Simulation summary

[rev-vdW-DF2+SOC] ScNiCoIn in F-43m, on the lattice of ScIrCoIn: total magnetic moment per atom = 0.2 μB per atom
[WC] LiNi2IO6 in R3: total magnetic moment per atom = 0.0 μB per atom
[r2SCAN] TiAgCo4 in F-43m (remark: doubtful): total magnetic moment per atom = 1.0 μB per atom
[HSE06] Mn3Si in Pm-3m: total magnetic moment per atom = 3.1 μB per atom
[r²SCAN+rVV10+SOC] FeC2N2S2 in C2/m, -1.5% uniaxial strain along [100] (remark: not the ground state): total magnetic moment per atom = 0.6 μB per atom
[optPBE-vdW] MnAl in Pm-3m, +1.6% biaxial strain in the (110) plane: total magnetic moment per atom = 0.9 μB per atom
[AM05] CoCr2SnO6 in R3: total magnetic moment per atom = 0.3 μB per atom
[LDA] MgPt2Ni in Cmmm: total magnetic moment per atom = 0.0 μB per atom
[r2SCAN] β-NiMn, +1.5% uniaxial strain along [111]: total magnetic moment per atom = 2.4 μB per atom
[HISS] HgRhF6 in R-3: total magnetic moment per atom = 0.1 μB per atom
[r2SCAN] MnFeAl2 in P4/mmm, -1% biaxial strain in the (100) plane: total magnetic moment per atom = 1.3 μB per atom; vs observed: unstrained MnFeAl2 (alloy, Pm-3m): saturation moment per atom 0.4725 μB (5 K, vibrating sample magnetometry)
[PBEsol+SOC] Mn2CoIn in F-43m, -1.5% biaxial strain in the (111) plane (remark: not the ground state): total magnetic moment per atom = 2.0 μB per atom; vs observed: unstrained Mn2CoIn (F-43m): saturation moment per atom 0.475 μB (polycrystal, 5 K, SQUID)
[LDA] tetragonal Mn3Ga, -2% uniaxial strain along [001]: total magnetic moment per atom = 0.5 μB per atom; vs observed: unstrained Mn3Ga (tetragonal D0_22, I4/mmm): saturation moment per atom 0.25 μB (approximate value)
[r2SCAN] K2FeGeTe4 in I-42m, +1% uniaxial strain along [001], other dimensions held: total magnetic moment per atom = 0.5 μB per atom
[HSE06] CoSn2I6 in C2/m, on the lattice of CoPb2I6: total magnetic moment per atom = 0.3 μB per atom
[LDA] CrIr3 in Pm-3m, -1.5% biaxial strain in the (110) plane: total magnetic moment per atom = 0.3 μB per atom
[TM] YMnFeGe2 in I-4m2: total magnetic moment per atom = 0.9 μB per atom
[r2SCAN] AgCr4NiTe8 in F-43m (remark: doubtful): total magnetic moment per atom = 0.7 μB per atom
[r2SCAN] SrCaMn4Ge4 in Cmmm: total magnetic moment per atom = 1.6 μB per atom
[r²SCAN+rVV10] Co10SiGe in C2/m: total magnetic moment per atom = 1.4 μB per atom
[PBEsol+SOC] TaFeCoPb in F-43m: total magnetic moment per atom = 0.5 μB per atom
[r²SCAN+rVV10] Cs2SrMnI6 in Fm-3m: total magnetic moment per atom = 0.5 μB per atom
[PBEsol] FeNiPd7 in Fmm2: total magnetic moment per atom = 0.7 μB per atom
[r²SCAN+rVV10] MnFe2Co3 in P4/mmm, +2.4% biaxial strain in the (110) plane, other dimensions held: total magnetic moment per atom = 2.3 μB per atom
[HSEsol] MnCu2SnTe3Se in Cm, on the lattice of MgCu2SnTe3Se: total magnetic moment per atom = 0.6 μB per atom
[PBEsol] FePtNi2B2 in Fmm2: total magnetic moment per atom = 0.3 μB per atom
[PBEsol] FeAlF5 in Immm: total magnetic moment per atom = 0.6 μB per atom
[BEEF-vdW] D019 WCo3, +1.5% biaxial strain in the (10-10) plane: total magnetic moment per atom = 0.2 μB per atom
[MS1] MnSn in P2_13, on the lattice of MnGe: total magnetic moment per atom = 1.0 μB per atom
[WC] Sr2AlFeO6 in Fm-3m (remark: not the ground state): total magnetic moment per atom = 0.3 μB per atom
[vdW-DF-cx] L12 Fe3Ga, +3% shear strain between [001] and [110]: total magnetic moment per atom = 1.7 μB per atom
[LDA+SOC] L12 MnZn3 in Pm-3m (remark: not the ground state): total magnetic moment per atom = 0.6 μB per atom